## Sr$_{2}$ZnSbO$_{6}$ (R$\bar{3}$, No. 148)
HSE06 hybrid DFT results
sizes of the largest moments within atomic spheres (O): 0.16 μB

## Zr$_{3}$Mn$_{2}$Fe (P4/mmm, No. 123)
r2SCAN meta-GGA results
width of hyperbolic range: 0.00 eV
mean interband ε2 from 800 to 2500 nm: 27

## EuZn$_{2}$ (Imma, No. 74)
r2SCAN meta-GGA results
log moment slope with log volume: 0.04
hydrostatic bulk modulus: 46.6 GPa

## ordered GeSe$_{0.5}$S$_{0.5}$ (R3m, No. 160)
HSE06 hybrid DFT results
calculated least direct gap: 1.66 eV
calculated band gap with spin-orbit coupling: 0.65 eV
experiment: GeSe0.5S0.5 (alloy, Pnma): smallest direct gap = 1.38 eV (polarised absorption and photoreflectance), band gap = 1.28 eV (optical absorption)

## BaTa2As2 (I4/mmm)
r2SCAN meta-GGA results
interband ε2 (3 eV): 12
interband ε2 (5 eV): 7.8

## SrAlGe (P$\bar{6}$m2, No. 187)
r2SCAN meta-GGA results
width of hyperbolic range: 0.10 eV
mean interband ε2 from 800 to 2500 nm: 8.1

## Mn$_{3}$Ru$_{4}$Al (Pmmm, No. 47)
r2SCAN meta-GGA results
permittivity at 633 nm (ε1): 2.7
permittivity at 633 nm (ε2): 26

## Zr3Ni2IrAl3 (P-62m)
r2SCAN meta-GGA results
field gradient Vzz (Zr): -1.62 ×10²¹ V/m²
field gradient's asymmetry (Zr): 0.41
quadrupole coupling size (Zr): 6.88 MHz
highest NQR line (Zr): 2.00 MHz
field gradient Vzz (Ni): 5.85 ×10²¹ V/m²
field gradient's asymmetry (Ni): 0.00

## CsPrGeI6 (P312)
HSE06 hybrid DFT results
remark: 4f levels left out
calculated band gap: 3.47 eV

## Pd$_{3}$Se$_{4}$ (R$\bar{3}$m, No. 166)
r²SCAN+rVV10 results
states at the Fermi level: 0.36 per eV per atom

## CaCd$_{3}$(CO$_{3}$)$_{4}$ (R32, No. 155)
r2SCAN meta-GGA results
mean electron effective mass: 0.69 m_e

## Am2Ge (P-62m)
r2SCAN meta-GGA results
net magnetic moment: 4.67 μB/atom